Computed values

With DFT (PBEsol), we obtain for antifluorite rubidium(I) oxide (Fm-3m, no. 225) an average volume per atom of 25 Å^3/atom. When it is measured, the volume is 25.52 Å³/atom (diffraction).
Calculations on the Ba-Ca-Pd-Zn compound BaCaPd4Zn4 (Cmmm, no. 65) with MACE-MPA-0 (machine-learned potential) yield an average volume per atom of 21 Å^3/atom.
With GFN1-xTB (tight binding), we obtain for ordered Sn0.25Ge1.75C (P3m1, no. 156) (-0.5% uniaxial strain along [11-20]) an average volume per atom of 16 Å^3/atom.
Calculations on barium iron carbide (BaFe2C2) (I4/mmm, no. 139) with HSE06 hybrid DFT yield an average volume per atom of 14 Å^3/atom.
Calculations on lead copper oxide (PbCu2O3) (Cmmm, no. 65) with r2SCAN-L yield an average volume per atom of 14 Å^3/atom.
Calculations on Cd7S4Te2Se (Imm2, no. 44) with Stillinger-Weber (force field) yield an average volume per atom of 28 Å^3/atom.
Calculations on V8Au (I4/mmm) (+1% biaxial strain in the (001) plane) with HSE06 hybrid DFT yield an average volume per atom of 14 Å^3/atom.
With DFT (PBEsol), we obtain for sodium lithium telluride (NaLiTe) (F-43m, no. 216) an average volume per atom of 27 Å^3/atom. When NaLiTe (Pnma) is measured, the volume is 25.07 Å³/atom (diffraction).